DFT results

In4Se3S (Pm, no. 6) by RPBE -> reciprocal of the direction-averaged inverse hole effective mass 0.187 m_0
ReSTe (F-43m), (001) surface, 15.3 Å film by DFT-HSE06 -> work function φ 4.83 eV
Li2NbBiO6 (R3, no. 146) by HSE06@PBE (remark: doubtful) -> theoretical widest gap in the density of states around EF 2.786 eV
GaAlO3 (R3c, no. 161) by HSE06@PBE -> theoretical energy gap 5.68 eV [experiment: GaAlO3 (alloy, R-3c): band gap 6.45 eV (film, XPS energy-loss onset)]
Al2AsP (P-4m2, no. 115) by DFT-PBE -> volume 22.2 A^3/atom
Al2NP(11-20) slab (P3m1, no. 156), d_slab = 3.5 Å by DFT-r2SCAN -> surface energy 0.44 J m⁻²
TiGe2O6 (C2) by PBE+U -> theoretical energy gap 4.03 eV
TaNbC2 (P-6m2, no. 187), P atom occupying a C lattice site, 25% P doping by DFT-PBE -> density of states N(E) averaged over approximately EF ± 0.4 eV 0.456 states/eV per atom